DFT results

DFT-PBEsol predicts that rhombohedral ordered InP0.25As0.75 (space group R3m) (uniaxially strained by +1.2% along [11-20]) has a volume of 28 A^3/atom.

PET-MAD-S 1.6 (machine-learned potential) predicts that tetragonal Pb2Cd2Se2TeS (space group P4/mmm) has a frequency of the lowest Γ-point optical mode (negative values denote imaginary frequencies) of -41.48 cm-1.

SevenNet-l3i5+D3(BJ) (machine-learned potential) gives rhombohedral LiCa3MgB3N6 (space group R-3m) ((0001) plane strained biaxially by +3.6%) an elastic strain energy of 16.34 meV/atom and a ⟨σ∥⟩ (tension positive) of 5.804 GPa.

r2SCAN+D3(BJ) gives orthorhombic CuF2 (space group Pbca) a volume of 11 A^3/atom. When CuF2 (P21/c) is measured, the volume is 11.45 Å³/atom (diffraction).